[optB88-vdW] LuFeGe₂ [Cmcm]: calculated band gap = 0.00 eV
[SCAN+rVV10] Ag3PS4 [Pmn21], +2.25% shear strain between [001] and [010]: calculated band gap = 1.41 eV [experiment: unstrained Ag3PS4 (Pmn21): band gap 2.43 eV (powder, diffuse reflectance)]
[rev-vdW-DF2] LuIn₂BiTe₄ [P2/m], at the lattice parameters of LaIn₂BiTe₄: calculated band gap = 0.00 eV
[HSE06] La₂Co₂PbGe₃Si₂ [Cm]: calculated band gap = 0.00 eV
[r2SCAN] Mg₃Hg₄Se₂Te₅ [R3m]: calculated band gap = 0.18 eV
[r²SCANh] SiO2 [P6222]: calculated band gap = 7.12 eV [experiment: SiO2 (α-quartz, P3121): band gap 8.9 eV]
[optPBE-vdW] Bi₂Te₃ [C2/m]: calculated band gap = 0.00 eV [experiment: Bi2Te3 (rhombohedral): band gap 0.15 eV (approximate)]
[HSE06] Si₃TeO₈ [C2], at the lattice parameters of TeSe₃O₈: calculated band gap = 4.20 eV
[LDA] Ge₅SnS₅Se [P3m1], at 4.5 GPa: calculated band gap = 0.00 eV
[r2SCAN] NaCaIrH₆ [P4/nmm], +0.8% equibiaxial strain in (001): calculated band gap = 3.75 eV
[TPSS] V₂WC₂ [Cmc2₁]: calculated band gap = 0.00 eV
[SOGGA11] Cs₂UI₆ [P3̄m1] (remark: doubtful): calculated band gap = 0.00 eV
[WC] ordered Ta₀.₆₂₅Nb₀.₃₇₅ [P4/mmm]: calculated band gap = 0.00 eV
[r²SCAN+D3(BJ)] ordered Hf₀.₅Ti₀.₅MoO₅ [P1̄]: calculated band gap = 2.63 eV
[PBEsol] ordered PbZnSe₁.₇₅Te₀.₂₅ [P3m1] (remark: doubtful: the gap is so narrow that the bands may be crossed or inverted): calculated band gap = 0.06 eV
[GW (G0W0@PBE)] ordered Ge₀.₂₅Sn₀.₇₅O₂ [P2/m]: calculated band gap = 2.42 eV